Simulation summary

We ran r²SCAN+rVV10 on ThP$_2$ (space group P2$_1$/m) and found that its cell volume per atom is 22.5 Å³ per atom.

We ran VASP (PBEsol with hybrid band edges) on SiC (polytype 4H, dopant Al, dopant concentration 10^19.55/cm³, growth temp. 1900 °C, anion share 1) and found that its log10 of the free hole concentration p in cm⁻³ is 17.13, its log10 of the compensating charge concentration in cm⁻³ is 16.54 and its dopant supersaturation is -0.299 eV.

When the (10$\bar{1}$4) surface of Lu$_2$AsTe (space group R$\bar{3}$m) is calculated with PBE, the surface energy γ is 0.55 J m-2.

We ran PBE on the (0001) surface of BeSrSi (space group P6$_3$/mmc) and found that its electron work function is 1.89 eV.

We ran r²SCAN+rVV10 on the (100) surface of chalcopyrite zinc silicon arsenide (space group I$\bar{4}$2d) and found that its surface energy γ is 1.05 J m-2.

Experiment gives NaLi3SiO4 (I41/a) a volume of 10.20 Å³/atom (293 K, diffraction). We ran LDA on NaLi3SiO4 (space group P1) and found that its cell volume per atom is 9.6 Å³ per atom.

We ran r²SCAN with independent particles and HSE06's gap, at long wavelengths on HfTb$_2$N$_2$S$_2$ (space group Cmce) (gap: HSE06, wavelength: 589, thickness: 500) and found that its long-wavelength refractive index (IPA) is 2.64 and its zero-frequency birefringence at the independent-particle level is 0.081.

When Ga2SbP (space group I-42d) is calculated with r²SCAN+rVV10, the heat of formation is -0.33 eV atom⁻¹.

When YTlS$_2$ (space group P6$_3$/mmc) is calculated with HSE06, the calculated E$_g$^dir is 3.15 eV.

We ran r²SCAN on the (10$\bar{1}$1) surface of Ta$_6$C$_2$N (space group P$\bar{3}$1m) and found that its electron work function is 3.35 eV.

When the Ca center in Al$_{18}$Ga$_{18}$N$_{36}$ is calculated with VASP (PBE+U), the trap energy E$_T$ − E$_V$ is 1.005 eV, the capture barrier for holes is 0.128 eV, the common logarithm of the hole capture coefficient C$_h$ is -6.78 cm³/s and the E$_{PL}$ is 2.79 eV.

We ran r²SCAN on PtPd$_2$Cs$_2$ (space group R$\bar{3}$m) and found that its calculated band gap is 0.00 eV.

We ran r²SCAN on the (10$\bar{1}$7) surface of La$_2$NS (space group R$\bar{3}$m) and found that its electron work function is 2.21 eV.

When WS$_2$–MoS$_2$ alloy (30% MoS$_2$) doped with Nb to 10^16.2 cm⁻³, grown at 900 °C, anion share 1 and a hydrogen partial pressure of 10^−4 bar, with a post-growth anneal at 550 °C is calculated with VASP (PBEsol) (remark: hydrogen from H2 or its compound with the anion, whichever gives it the lower chemical potential; in holes, at the solubility limit), the log10 of the doping limit in cm⁻³ is 20.75.

We ran HSE06 on BaGa$_2$O$_4$ (barium gallate) (space group P2$_1$) and found that its calculated E$_g$^dir is 4.95 eV.

We ran r²SCAN on Mg2Al2O5 (space group P-3m1) and found that its calculated band gap is 2.92 eV.

When Be$_2$Cu$_2$Rh (space group P2/m) is calculated with r²SCAN, the net magnetic moment μ is 0.00 Bohr magnetons per atom.

We ran PBE on Pt$_2$Li (space group Fd$\bar{3}$m) and found that its ρ is 12.83 g cm⁻³, its decomposition energy (negative if stable) is 52 meV per atom, its atomization energy per atom is 4.66 eV atom⁻¹ and its electronic density of states at the Fermi level N(E$_F$) is 0.36 per eV per atom.

We ran r²SCAN on the (310) surface of NiTi$_5$Sb$_2$ (space group I4/mcm) and found that its surface energy γ is 1.45 J m-2.

When CdAg$_2$Cl$_4$ (space group Imma) is calculated with r²SCAN+rVV10, the heat of formation is -0.97 eV atom⁻¹.

When Cu$_3$Eu$_2$P$_4$ (space group P$\bar{4}$m2) is calculated with r²SCAN, the ρ is 6.66 g cm⁻³, the decomposition energy (negative if stable) is 5 meV per atom, the atomization energy per atom is 4.07 eV atom⁻¹ and the electronic density of states at the Fermi level N(E$_F$) is 0.34 per eV per atom.

We ran r²SCAN+rVV10 on Zn$_3$HgS$_4$ (space group I$\bar{4}$2m) and found that its heat of formation is -0.77 eV atom⁻¹.

When the (100) surface of NaN$_3$ (sodium azide) (space group Cmce) is calculated with r²SCAN+rVV10, the surface energy γ is 0.10 J m-2.

Measurements on PdSc (Pm-3m) find a volume of 17.69 Å³/atom (diffraction). We ran r²SCAN+rVV10 on CsCl-type PdSc and found that its cell volume per atom is 17.7 Å³ per atom.

We ran VASP (r²SCAN) on strained Si:Al (N_Al = 4×10¹⁴ cm⁻³, ε = +0.4%) (remark: the next with an even envelope) and found that its energy separation to the next level is 29.5 meV.

We ran r²SCAN on Zn$_2$BaSi$_2$O$_7$ (space group Cmcm) and found that its ρ is 4.31 g cm⁻³, its decomposition energy (negative if stable) is -3 meV per atom and its atomization energy per atom is 5.53 eV atom⁻¹.

We ran r²SCAN+rVV10 on the (100) surface of V$_2$ThHgO$_8$ (space group I$\bar{4}$m2) and found that its depth of the conduction band minimum below the vacuum level in semilocal DFT is 4.78 eV and its semilocal IP is 7.83 eV.

When SnRuPr (space group Pnma) is calculated with r²SCAN, the heat of formation is -0.55 eV atom⁻¹.

We ran r²SCAN on Ni$_5$Mn$_4$Sb$_4$ (space group P$\bar{4}$m2) and found that its net magnetic moment μ is 1.29 Bohr magnetons per atom.

When HgCu (space group Pm$\bar{3}$m) is calculated with r²SCAN, the calculated band gap is 0.00 eV.

We ran r²SCAN on the (001) surface of Os$_2$ThSi$_2$ (space group I4/mmm) (another termination) and found that its surface energy γ is 1.83 J m-2.

We ran HSE06 on LuErCl$_6$ (space group Amm2) (remark: 4f levels left out) and found that its calculated E$_g$^dir is 5.10 eV.